Q: What does PBEsol give for TiNiCuAl (space group F-43m) (at 8 GPa) (remark: without LO-TO splitting)?
A: The top zone-centre optical mode is 337 cm-1.

Q: What does WC give for orthorhombic Ga3AlN2P2 (space group Amm2)?
A: The formation enthalpy is -0.36 eV per atom.

Task: estimate the LAK result for rock-salt SnTe (space group Fm-3m).
Answer: V/N 34.9 Å^3/atom
In the lab, SnTe (Fm-3m) shows a volume of 31.11 Å³/atom (diffraction).

Q: What does rVV10 give for monoclinic Ge2TeSe4S2 (space group C2) (remark: without LO-TO splitting)?
A: The top zone-centre optical mode is 287 cm-1.

Q: What does MACE-MPA-0 (machine-learned potential) give for orthorhombic Hg4CdSe4Te (space group Imm2) (remark: without LO-TO splitting)?
A: The top zone-centre optical mode is 163 cm-1.

Task: estimate the PET-OMat-S (machine-learned potential) result for tetragonal Ir3InAl2 (space group P4/mmm).
Answer: C44 71.30 GPa, ν (Hill average) 0.314, polycrystalline longitudinal sound velocity 4.755 km/s, speed of sound (shear waves, polycrystal) 2.478 km/s and Debye temperature (elastic) 335.4 K

Q: What does r²SCAN+rVV10 give for Ag2PbO2 (space group C2/c) (+2.4% biaxial strain in the (010) plane)?
A: The theoretical direct gap Eg,dir is 1.691 eV.

Q: What does r2SCAN give for tetragonal ZrMoN (space group P4/nmm)?
A: The resistivity ρ at 300 K is 19.4 μΩ·cm.

Q: What does HSE06 give for monoclinic CrAgTe4 (space group P2/m) (remark: not the ground state)?
A: The magnetic moment per atom is 0.50 μB per atom.

Task: estimate the HSE06 result for tetragonal B2NP (space group P-4m2) ((001) biaxial strain, ε∥ = +2%, ε⊥ = 0).
Answer: theoretical band gap 1.51 eV

Task: estimate the rVV10 result for Te3SeO8 (space group Ama2) (remark: doubtful).
Answer: electron effective mass m* 0.62 m_e

Task: estimate the PBEsol result for rhombohedral MgLa2SnO6 (space group R-3).
Answer: theoretical direct gap Eg,dir 4.305 eV

Task: estimate the r2SCAN result for α-CdSO4.
Answer: maximum first-shell bond length around sulfur 1.484 Å

Q: What does GFN1-xTB (tight binding) give for trigonal TiSi3C4 (space group P3m1) (under uniaxial strain of +2.4% in the [0001] direction)?
A: The V/N is 11.5 Å^3/atom.

Q: What does PBEsol give for rhombohedral ordered InAs0.8Sb0.2 (space group R3m) (under uniaxial strain of +1.5% in the [11-20] direction) (remark: without LO-TO splitting)?
A: The top zone-centre optical mode is 214 cm-1.

Q: What does PBEsol give for monoclinic Y2AlInO6 (space group Cm)?
A: The formation enthalpy is -2.99 eV per atom.